With r²SCAN, we obtain for ZnCu2SiSSe3 (space group Cm, #8) ((001) in-plane biaxial strain of +0.8%) an energy relative to the unstrained cell of 0.738 meV/atom and a mean in-plane stress, positive in tension of 0.722 GPa.
Calculations on MgBaOS (space group P63mc, #186) with GGA-PBEsol yield a hole mass (harmonic mean over directions) of 2.940 m_e, a shear modulus (Hill average) of 24.79 GPa, a Young's modulus (Hill average) of 65.17 GPa, an elastic constant C11 of 93.13 GPa and an elastic constant C12 of 47.78 GPa.
With DFT-LDA, we obtain for Sn2VS3Se3 (space group R3, #146) a density of states within about 0.2 eV of the Fermi level of 0.309 states/eV per atom.
With optB88-vdW, we obtain for AgCu (space group P-6m2, #187) (remark: without LO-TO splitting) a highest zone-center phonon frequency of 216 cm⁻¹.
With HISS, we obtain for Ag2SCl6 (space group C2/m) a mean electron effective mass of 0.80 electron masses.
With PET-OMAD-S (machine-learned potential), we obtain for Cd6S3SeTe2 (space group P3m1, #156) a lowest optical phonon at the zone centre (negative if imaginary) of 20.72 cm⁻¹, a mean lattice thermal conductivity at 300 K of 2.404 W/(m K), a lattice thermal conductivity across the c axis at 300 K of 2.551 W/(m K), a lattice thermal conductivity along the c axis at 300 K of 2.108 W/(m K) and a mean lattice thermal conductivity at 300 K with a single isotope of each element of 2.438 W/(m K).
Calculations on La2Br4ICl (space group Amm2) with M05 yield a computed band gap of 4.4 eV.
With AM05, we obtain for MgAl2GeN4 (space group I-42m) (-1.5% biaxial strain in the (100) plane) a volume of 11 Å³ per atom.
With GGA-PBEsol, we obtain for In3HfN4 (space group Pm-3m, #221) a density of states within about 0.4 eV of the Fermi level of 0.253 states/eV per atom, a shear modulus (Hill average) of 68.61 GPa, a Young's modulus (Hill average) of 183.1 GPa, a highest zone-centre vibration of the computed cell of 469.6 cm⁻¹, an energy of mixing from HfN and InN in the Fm-3m structure of 154.4 meV/atom and a Poisson's ratio (Hill average) of 0.334.
Calculations on ordered ZnSe0.5S0.5 (space group Cm, #8) with r²SCAN yield a density of 4.754 g/cm³, a mean distance to the nearest neighbour of 2.364 Å, a lattice constant a of 6.760 Å, a lattice constant b of 11.70 Å, a lattice constant c of 6.405 Å and a β of the conventional cell of 90.00 °.
With LAK, we obtain for Ni2Co3Ru (space group P3m1, #156) a density of states within about 0.2 eV of the Fermi level of 0.671 states/eV per atom, a spin polarisation near the Fermi level of -30.94 % and a largest spin moment on one atom of 1.980 μB.
With HISS, we obtain for MgSrOTe (space group P63mc, #186) a lowest optical phonon at the zone centre (negative if imaginary) of 51.36 cm⁻¹.
Calculations on Sr2CuAg (space group P4/mmm) with DFT-LDA yield a volume of 25 Å³ per atom.
Calculations on In2GeF4 (space group I4/mmm, #139) with DFT-LDA yield an elastic Debye temperature of 252.8 K.
Calculations on Bi3SbSi2O10 (space group P1, #1) with GGA-PBEsol (remark: doubtful) yield a mean distance from Sb to its 6 nearest neighbours of 2.319 Å.
With r²SCAN, we obtain for ZrCrCN (space group R3m, #160) (remark: not the ground state) a formation energy of -0.9 eV per atom.
Calculations on ScHBrI (space group P63mc) with HSE06+D3 yield a density of 4.785 g/cm³, a mean distance to the nearest neighbour of 2.492 Å, a lattice constant a of 3.693 Å, a lattice constant c of 14.85 Å and a mean distance from the Sc site to its 3 nearest neighbours of 2.133 Å.
Calculations on Al4W2Nb3Ti3 (space group I4/mmm, #139) with r²SCAN yield a density of 7.574 g/cm³, a mean distance to the nearest neighbour of 2.775 Å, a lattice constant a of 4.689 Å, a lattice constant c of 17.91 Å, a mean distance from Ti to its 8 nearest neighbours of 2.779 Å and a mean distance from Nb to its 8 nearest neighbours of 2.779 Å.
Measurements on Lu2Ge2O7 (P41212) find a volume of 12.43 Å³/atom (diffraction). Calculations on pyrochlore Lu2Ge2O7 (space group Fd-3m, #227) with vdW-DF2 yield a volume of 12 Å³ per atom.
With PET-OMAD-S (machine-learned potential), we obtain for In2Zn2YLa (space group P-3m1, #164) a formation energy of -0.5 eV per atom.
Calculations on HfRuCoP2 (space group I-4m2) with GGA-PBEsol (remark: without LO-TO splitting) yield a highest zone-center phonon frequency of 543 cm⁻¹.
Experiment gives unstrained TiO2 (I41/amd) a volume of 12.01 Å³/atom (diffraction). Calculations on anatase TiO2 (space group I41/amd) (+0.5% uniaxial strain along [110]) with PET-MAD-S 1.6 (machine-learned potential) yield a volume of 11 Å³ per atom.
Calculations on MoTaAs2 (space group Imm2, #44) ((100) in-plane biaxial strain of -1%) with r²SCAN yield an electron-phonon coupling constant λ of 0.306 and an electrons' mean free path at 300 K of 8.044 nm.
Calculations on AlIrW6 (space group Pm-3, #200) with HSE yield a computed band gap of 0.0 eV.